Calculated properties

compound, space group, system, method, work function [eV], lab value
ZnSnN2 (zinc tin nitride), P-6m2, "(11-20) surface, slab thickness = 7.3 Å", DFT (LDA), 4.7, "ZnSnN2 (Pna21): work function = 4.04 eV (film, (001) face, UPS)"
L12 Pd3Fe(111), -, slab thickness = 11.2 Å, DFT (LDA), 5.4, -
HfZrSiGe, Pmn21, "(100) surface, 5.7 Å film", DFT-PBE, 3.7, -
rock-salt zirconium mononitride(001), -, slab thickness = 11.4 Å, optB88-vdW, 2.3, ZrN (Fm-3m): work function = 3.9 eV